| compound | space group | case | method | remark | result | measured |
|---|---|---|---|---|---|---|
| LiSbS2 | P-3m1 | - | PET-MAD-S 1.6+D3(BJ) (machine-learned potential) | - | lowest optical phonon at the zone centre (negative if imaginary) 69.11 cm⁻¹ | - |
| TaNbSe2Te2 | P-6m2 | - | LDA | - | density of states within about 0.2 eV of the Fermi level 1.061 states/eV per atom | - |
| LiFeSnO4 | C2 | with the lattice vectors of LiFeTiO4 | PBE+U | - | net magnetic moment 0.00 μB/atom | - |
| Li4CoCuIn2 | R3m | under biaxial strain of -0.75% in the (11-20) plane | PBEsol | - | net magnetic moment 0.03 μB/atom | - |
| B4 magnesium monoxide | - | - | PBE | - | mean electron effective mass 0.33 m_e | - |
| Ge3Si11 | Imm2 | at 6 GPa | PBEsol | - | volume 19.4 Å³/atom | - |
| antimony(V) fluoride (SbF5) | P63/mmc | - | optB88-vdW | doubtful | hole mass (harmonic mean over directions) 8.422 m_e | - |
| CdZnSSe | P3m1 | on the lattice of HgZnSSe | PBEsol | - | shear modulus (Hill average) 22.12 GPa; Young's modulus (Hill average) 58.99 GPa; elastic constant C11 89.08 GPa; elastic constant C12 45.96 GPa; elastic constant C13 38.47 GPa | - |
| CrWN2 | P-6m2 | under biaxial strain of -1.5% in the (0001) plane | LDA | - | density of states within about 0.2 eV of the Fermi level 0.757 states/eV per atom; mean Fermi velocity 3.605 10⁵ m/s; largest spin moment on one atom 0.000 μB | - |
| SnMoS4 | Imma | - | PET-MAD-S 1.6 (machine-learned potential) | - | formation energy -0.58 eV/atom | - |
| SbFeO2F2 | C2/c | external pressure of 4 GPa | r2SCAN | - | lattice constant a 11.77 Å; lattice constant b 4.876 Å; lattice constant c 5.381 Å; density 5.514 g/cm³; mean distance to the nearest neighbour 1.950 Å; shortest distance from Sb to its first shell of neighbours 2.000 Å | SbFeO2F2 (C2/c): a = 11.913, b = 4.96, c = 5.5 Å (single crystal, 293 K, single-crystal X-ray diffraction, on the paper's own axes) |
| LaScO3 | P3m1 | - | revPBE | - | mean electron effective mass 1.07 m_e | - |
| Hf2ZrSnSe8 | I-42m | - | r2SCAN | - | formation energy -1.05 eV/atom | - |
| wurtzite gallium mononitride | P63mc | under +1.8% shear between [0001] and [11-20] | PBE | - | mean distance to the nearest neighbour 1.964 Å; shortest distance from N to its first shell of neighbours 1.964 Å; longest distance from N to its first shell of neighbours 1.976 Å | - |
| ScGaAl2O6 | R3 | - | HSE03 | - | computed band gap 6.28 eV | - |
| ordered Sc0.875In0.125N | C2/m | [010] axis strained by +2.25%, remaining dimensions unchanged | PBE | - | mean electron effective mass 0.30 m_e | - |
| aluminum orthoniobate (AlNbO4) | P-4m2 | - | PBEsol | doubtful | hole mass (harmonic mean over directions) 1.026 m_e | - |
| ordered Hg0.75Zn0.25 | I4/mmm | - | r2SCAN | - | density of states within about 0.2 eV of the Fermi level 0.295 states/eV per atom | - |
| CoBrCl | - | isolated sheet | PW91 | - | largest spin moment on one atom 2.470 μB | - |
| ordered Zr0.5Ti0.5S2 | R-3m | - | AM05 | - | computed band gap 0.00 eV | - |
| CdSnS2 | P4mm | - | PBE | doubtful | density of states within about 0.2 eV of the Fermi level 0.115 states/eV per atom | - |
| PtAl3 | C2/m | - | r2SCAN | - | computed band gap 0.00 eV | - |
| L12 ScIn3 | - | - | PET-OMat-S (machine-learned potential) | - | bulk modulus 54 GPa | - |
| Cd2SSe | R-3m | - | PBE | - | volume 22.3 Å³/atom | - |
| paraelectric lithium metaniobate | R-3c | - | GW (G₀W₀@PBE) | - | computed band gap 3.63 eV | LiNbO3 (R3c): optical gap = 3.81 eV (optical absorption) |
| β-elemental tin | - | under biaxial strain of +1% in the (001) plane | PW91 | - | lowest optical phonon at the zone centre (negative if imaginary) 36.24 cm⁻¹ | - |
| MoSSe | - | isolated sheet, under an in-plane biaxial strain of -2% | PET-OMAD-S (machine-learned potential) | without LO-TO splitting | highest zone-center phonon frequency 438 cm-1 | - |
| 1T-hafnium(IV) sulfide | P-3m1 | under biaxial strain of -1% in the (0001) plane | PBE+D3(BJ) | - | strain normal to the (0001) plane 0.382 % | - |
| Hf2N2O | Cmc21 | - | PBE+rVV10L | - | computed smallest direct gap 3.248 eV | - |
| Sn2Si5Ge | P3m1 | - | r2SCAN | - | lattice constant a 4.057 Å; lattice constant c 13.38 Å; density 3.922 g/cm³; mean distance to the nearest neighbour 2.450 Å; shortest distance from Si to its first shell of neighbours 2.382 Å; longest distance from Si to its first shell of neighbours 2.600 Å | - |
| TaPd3 | Pm-3m | - | rev-vdW-DF2 | - | bulk modulus 219 GPa | - |
| bismuth scandium oxide (BiScO3) | R3c | - | WC | - | volume 13.5 Å³/atom | BiScO3 (C2): volume = 13.73 Å³/atom (diffraction) |